Calculations on WTiMo2S8 (#44) (+0.8% uniaxial strain parallel to [001]) with rev-vdW-DF2 yield an average volume per atom of 18.1 Å^3/atom. Calculations on caesium manganese bromide (P6$_{3}$/mmc) (ε$_{biax}$ = +1% in the (0001) plane) with PBEsol (remark: not the ground state) yield an average volume per atom of 32.1 Å^3/atom. When unstrained CsMnBr3 (P63/mmc) is measured, the volume is 32.76 Å³/atom (diffraction). Calculations on Hf$_{4}$IrRhCo$_{2}$ (Amm2) with PBEsol yield an average volume per atom of 16.5 Å^3/atom. Calculations on C$_{2}$ClNO (P$\bar{1}$) with rev-vdW-DF2 yield an average volume per atom of 17.2 Å^3/atom. With PBEsol, we obtain for Cu$_{3}$In$_{2}$Bi (Amm2) (2.5 GPa) an average volume per atom of 18.3 Å^3/atom. Calculations on AgInZnGeTe$_{4}$ (I$\bar{4}$) with PET-OMAD-S (machine-learned potential) yield an average volume per atom of 32.8 Å^3/atom. With EAM (force field), we obtain for CoAg2Ni6Cu6 (Fmm2) (at 6 GPa) an average volume per atom of 11.8 Å^3/atom. With r2SCAN+D3(BJ), we obtain for C$_{12}$H$_{12}$F$_{4}$CuN$_{2}$ (P$\bar{1}$) an average volume per atom of 9.0 Å^3/atom.